We ran PBEsol on SrAsH [R3m] and found that its volume is 21 Å^3/atom.
When ZrNi2SiGe [P4/mmm] (2 + 2 superlattice) is calculated with PBEsol, the volume is 14 Å^3/atom.
When AgAuIn4 [P4/mbm] (2 + 2 superlattice) is calculated with PBEsol, the volume is 22 Å^3/atom.
When Pt2Rh2CuAl3 [Pmmm] (3 + 3 superlattice) is calculated with r2SCAN, the volume is 14 Å^3/atom.
We ran r2SCAN on Pt3Rh3Mg4In2 [P4/mmm] (1 + 1 superlattice) and found that its volume is 16 Å^3/atom.
When CuAgO3 [C2] (1 + 1 superlattice) is calculated with PBEsol, the volume is 11 Å^3/atom.
We ran vdW-DF3-opt1 on Si [P43212] and found that its volume is 18 Å^3/atom. Experimentally, Si (Fd-3m) has a volume of 20.02 Å³/atom (300 K, diffraction).
When ZrSnS2Se2 [Cc] is calculated with SevenNet-l3i5 (machine-learned potential), the volume is 26 Å^3/atom.
We ran r2SCAN on ordered CdSi0.5Ge0.5N2 [I-4] (3 + 3 superlattice) and found that its volume is 12 Å^3/atom.
When ZrNbC [P3m1] (1 + 1 superlattice) is calculated with PET-OMat-S (machine-learned potential), the volume is 16 Å^3/atom.
We ran r2SCAN on Nb2Fe [I4/mcm] and found that its volume is 16 Å^3/atom.
We ran r2SCAN on BaLaCuSe3 [P2_1/m] and found that its volume is 29 Å^3/atom.
When InGaBiAs [Pmm2] (1 + 1 superlattice) is calculated with PET-MAD-S 1.6 (machine-learned potential), the volume is 30 Å^3/atom.
We ran r2SCAN on NbRuO4 [Cmmm] (1 + 1 superlattice) and found that its volume is 11 Å^3/atom.
When K2AgF5 [P4/mmm] is calculated with r2SCAN, the volume is 18 Å^3/atom.
We ran r2SCAN on CaLaTe2 [P4/mmm] and found that its volume is 33 Å^3/atom.